First-principles data

PbCd(BO3)2 (space group R-3) by r2SCAN meta-GGA -> electronic part of the relative permittivity at the r²SCAN level 3.95
monoclinic ordered NiSn0.25Ge0.75 (space group P2_1/m, #11) by r2SCAN meta-GGA -> E_form -0.21 eV/atom
orthorhombic MgRhSb (space group Pnma, #62) by r2SCAN meta-GGA -> ρ 7.30 g cm⁻³, formation energy with respect to competing phases 101 meV per atom, atomisation energy per atom 3.74 eV/atom, density of states at the Fermi level 0.36 per eV per atom
cubic DyGa3 (space group Pm-3m, #221) by r2SCAN meta-GGA (remark: 4f moments left out) -> magnetization M 0.00 Bohr magnetons per atom
cation-first AlIn3As2Sb2/InAs interface with InAs under +0.25% strain by our DFT code (r2SCAN) (remark: positive if it keeps its carrier in the second material) -> valence band discontinuity -0.275 eV, conduction band edge discontinuity at the interface 0.488 eV
BaGe2H (space group P3m1) by r2SCAN+rVV10 -> magnetization M 0.00 Bohr magnetons per atom
Mg center in Al6Ga30N36 by HSE06 momentum matrix elements and transition energies -> radiative electron capture coefficient 1.50 10⁻¹³ cm³/s
monoclinic LuInI4 (space group C2/m, #12) by r2SCAN+rVV10 -> ρ 5.35 g cm⁻³, formation energy with respect to competing phases 50 meV per atom, atomisation energy per atom 3.32 eV/atom
orthorhombic CeTi2Si (space group Cmcm, #63) by r2SCAN meta-GGA -> E_form -0.44 eV/atom
C54 titanium digermanide by r2SCAN meta-GGA -> magnetization M 0.00 Bohr magnetons per atom
tetragonal iridium diboride (IrB2) (space group I4/mmm, #139), (103) slab by r2SCAN+rVV10 -> surface energy γ 1.20 J m-2
Al2O3: the α-Al2O3(0001) surface with 2 F, 2 O and 2 H added, structure d105bb by our DFT code (PBEsol) -> ΔE vs. initial structure -4.62 eV
LiAlO2 (space group I-42d) by r2SCAN meta-GGA -> ρ 2.72 g cm⁻³, atomisation energy per atom 5.65 eV/atom; vs experimental value: LiAlO2 (γ, P41212): density = 2.55 g/cm³
crystal of ZnTe with phosphorus doping of 10^17.4 per cm³, thermally annealed at 400 °C following 1000 °C growth at anion share 0.43 under hydrogen at 10^0 bar by HSE (33% exact exchange) defect energies in mass action -> log10 of the hole concentration in cm⁻³ 17.42, log10 of the compensating charge concentration in cm⁻³ 12.75, chemical potential excess over saturation -0.968 eV
PbCl2-type barium bromide chloride (space group Pnma, #62) by r2SCAN+rVV10 -> magnetization M 0.00 Bohr magnetons per atom
orthorhombic K2ZnGe2O6 (space group C222_1, #20) by r2SCAN meta-GGA -> magnetization M 0.00 Bohr magnetons per atom
CsI3 (space group R-3m) by r2SCAN+rVV10 -> atomic volume 45.5 Å^3/atom; vs experimental value: CsI3 (Pnma): volume = 47.45 Å³/atom (diffraction)
triclinic CrUO5(SO4) (space group P-1, #2) by r2SCAN+rVV10 -> ρ 4.47 g cm⁻³, formation energy with respect to competing phases 30 meV per atom, atomisation energy per atom 5.33 eV/atom
tetragonal YVSi (space group P4/nmm, #129) by r2SCAN meta-GGA -> maximum on-site magnetic moment 0.21 μB, volume magnetization μ_0M 0.12 T, modulus of the electron spin polarization P(E_F) 35 %, min(E_non-FM) − E_FM 7 meV per magnetic atom
orthorhombic scandium vanadate (ScVO4) (space group Cmcm, #63) by HSE06 hybrid DFT -> computed band gap 4.63 eV; vs experimental value: ScVO4 (I41/amd): optical gap = 3.49 eV (77 K, lowest band of the luminescence excitation spectrum)
tetragonal LaSb2O4Cl (space group P4/mmm, #123) by r2SCAN meta-GGA -> E_form -2.12 eV/atom
monoclinic Cs2BaNb2O7 (space group C2/m, #12) by the study of doping limits (r2SCAN, against HSE06's band edges) -> n-type doping limit below the CBM -0.87 eV, lowest Fermi level attainable by p-type doping, referenced to the VBM 1.35 eV
orthorhombic KCu5S3 (space group Cmcm, #63) by r2SCAN meta-GGA -> ρ 4.64 g cm⁻³, formation energy with respect to competing phases 39 meV per atom, atomisation energy per atom 3.68 eV/atom
ZnSb2O4 (space group P42/mbc) by r2SCAN+D4 -> atomic volume 15.3 Å^3/atom; vs experimental value: volume = 15.28 Å³/atom (diffraction)
orthorhombic NpO3F (space group Immm, #71), (001) slab by HSE06, with the vacuum from r2SCAN+rVV10 -> ionisation energy (IE) of the most stable crystal face calculated with HSE06 9.33 eV, EA (HSE06) 6.51 eV
(Ta, O)-codoped MoSe2 (10^20.7 and 10^16.3 cm⁻³, respectively) grown at 1100 °C with anion share 0 under a hydrogen partial pressure of 10^−4 bar and post-annealed at 675 °C by our DFT code (r2SCAN) -> log10 of the hole concentration in cm⁻³ 20.70, log₁₀ solid solubility (cm⁻³) 20.98, chemical potential excess over saturation -0.195 eV
rhombohedral Ti2CBi2 (space group R-3m, #166) by DFT-LDA -> magnetization M 0.00 Bohr magnetons per atom
vacancy on a fourfold site neighboring Sc in HfO2 for Δμ(O) = −1 eV by VASP (PBEsol, Makov-Payne) (remark: Fermi level 2 eV below the conduction edge) -> defect formation energy 3.42 eV
silicon doped with 1.5×10¹³ cm⁻³ of gallium at a strain of +0.42% by effective-mass theory with HSE06 parameters and dopant level (remark: the next with an even envelope) -> level spacing ΔE (ground to next level) 30.8 meV
tetragonal WSi2 (space group I4/mmm), (103) surface by r2SCAN meta-GGA -> surface energy γ 2.57 J m-2
hexagonal MgAlB4 (space group P6/mmm, #191) by r2SCAN meta-GGA -> E_form -0.18 eV/atom
3C-SiC:NV⁻ with one back Sn at an applied strain of (+0.5, +0.5, 0)% by r2SCAN energies of spin-polarised determinants -> singlet–triplet gap (E_S − E_T) 0.16 eV